Simulation summary

B1 zirconium carbide by PET-OMat-S (machine-learned potential) -> average volume per atom 13.1 Å3/atom [observed: volume = 12.98 Å³/atom (298 K, diffraction)]
Ag₂Zr (space group I4/mmm), in the YAg₂ lattice by r2SCAN -> density of states N(E) averaged over approximately EF ± 0.2 eV 0.598 states/eV per atom, ⟨vF⟩ 2.232 10⁵ m/s, Drude ħω_p (rms average over x, y and z) 1.912 eV, free-carrier plasma energy in the ab plane 2.099 eV, intraband plasma energy for polarisation parallel to the c axis 1.470 eV, mean ρ0 × λ over crystal directions 39.66 10⁻¹⁶ Ω m²
Pd₂Cl₅F₃ (space group Cm), biaxial ε∥ = -3.6%, (001) plane by CHGNet 0.3.0 (machine-learned potential) -> average volume per atom 20.6 Å3/atom
GaAl2BAs4 (space group R3m) by PET-OMat-S (machine-learned potential) -> lowest zone-center optical phonon frequency (negative if imaginary) 54.68 cm^-1
SrTe (space group P63/mmc), at 4.5 GPa by HSE06 -> computed smallest direct gap 2.632 eV [observed: SrTe (Fm-3m) at ambient pressure: smallest direct gap = 3.6 eV (optical spectroscopy)]
Na₄H₂O₂BrCl (space group Pm), uniaxial strain ∥ [010]: -3%, transverse dimensions constant by PET-OMat-S (machine-learned potential) (remark: without LO-TO splitting) -> top zone-centre optical mode 3678 cm^-1
InTi₃B (space group Pm3̄m) by LDA -> lowest zone-center optical phonon frequency (negative if imaginary) 153.8 cm^-1
CuNiRuTa (space group Pmmm), biaxial ε∥ = -0.8%, (001) plane by PBEsol -> lowest zone-center optical phonon frequency (negative if imaginary) 145.4 cm^-1
Zn₃AuCu₂ (space group P4/mmm) by HSE06 (remark: without LO-TO splitting) -> top zone-centre optical mode 185 cm^-1
SnGaMg₄ (space group P4/mmm) by MS-B86bl -> average volume per atom 24.8 Å3/atom
Al₂InAs₃ (space group Imm2), under 4 GPa by PBEsol (remark: without LO-TO splitting) -> top zone-centre optical mode 377 cm^-1
Zn₄YBa (space group C2/m) by HSE06 -> computed band gap 0.00 eV
scandium phosphate (space group Cmmm) by PBEsol -> electron band mass 0.52 m_e
ZrTi2AgN (space group P4/mmm) by PBEsol+DMFT -> largest long-lived d-shell local moment in the paramagnetic state 0.283 μ_B, maximum equal-time d-shell moment 1.613 μ_B, quasiparticle mass enhancement 1.308
Cd₇MgSSe₇ (space group P3m1) by LDA -> computed band gap 0.47 eV
CdSiPBi (space group I2₁2₁2₁), +1.2% [010] uniaxial strain by PET-OMat-S (machine-learned potential) -> strain energy 0.482 meV atom⁻¹, σ_uniaxial (tensile > 0) 0.483 GPa